trigonal Al₅InAs₃Sb₃ (No. 156), -1% biaxial strain in the (11-20) plane by LDA => volume 25.8 Å^3/atom
tetragonal Na₂FrAsSe₄ (No. 121) by PET-MAD-S 1.6 (machine-learned potential) => volume 33.5 Å^3/atom
tetragonal AuNi (No. 129), at 4 GPa by PBEsol => volume 13.4 Å^3/atom
monoclinic ordered Cs₁.₅Rb₀.₅AuP (No. 6) by r²SCAN => volume 34.3 Å^3/atom
orthorhombic ordered HgS₀.₂₅Se₀.₅Te₀.₂₅ (No. 25) by r²SCAN => volume 30.0 Å^3/atom
3R-CuLaO₂, +3% uniaxial strain along [11-20] by MACE-MPA-0 (machine-learned potential) => volume 18.7 Å^3/atom; vs experiment: unstrained CuLaO2 (R-3m): volume 18.10 Å³/atom (diffraction)
tetragonal Sn₂Rh (No. 140), -1% biaxial strain in the (001) plane by TM => volume 19.1 Å^3/atom; vs experiment: unstrained Sn2Rh (I4/mcm): volume 19.25 Å³/atom (diffraction)
tetragonal RhTa (No. 123) by PBEsol => volume 15.4 Å^3/atom
monoclinic In₂Tl₃Cl₂Br₃ (No. 8), +1.2% biaxial strain in the (001) plane by PBEsol => volume 33.6 Å^3/atom
tetragonal MgAs₂ (No. 98) by PET-OMAD-S (machine-learned potential) => volume 23.7 Å^3/atom
cubic PbHgCs₂Cl₆ (No. 225) by HSE06 => volume 33.5 Å^3/atom
LaMgAg (I4/mmm) by PET-MAD-S 1.6 (machine-learned potential) (remark: doubtful: it relaxed to a cell whose proportions differ from the given one's by over 8%) => volume 26.0 Å^3/atom
Rb2LiTeH (P4/mmm) by r²SCAN => volume 30.3 Å^3/atom
monoclinic InSbS₄ (No. 10) by HSE06+D3(BJ) => volume 21.7 Å^3/atom
Ti4CSb2N (P-3m1) by PBEsol => volume 14.3 Å^3/atom
hexagonal Al₃Ag₂Ba (No. 191) by r²SCAN => volume 21.5 Å^3/atom
Zr2RhP (Amm2) by AM05 => volume 17.2 Å^3/atom
tetragonal Al₆MoNb (No. 123) by PBEsol => volume 15.2 Å^3/atom
tetragonal Zn₃Mo (No. 123) by r²SCAN => volume 14.3 Å^3/atom
tetragonal Ag₄Mg₂Sr (No. 139) by vdW-DF2 => volume 23.4 Å^3/atom
monoclinic Sr₂N₂Cl (No. 15), -1% biaxial strain in the (001) plane by r2SCAN+rVV10 => volume 19.3 Å^3/atom
trigonal PSeCl (No. 156) by rVV10 => volume 22.7 Å^3/atom
MgSc2Cu (P4/mmm) by HSE06 => volume 20.6 Å^3/atom
cubic In₂Ti₆CN (No. 225) by PET-OMAD-S (machine-learned potential) => volume 14.5 Å^3/atom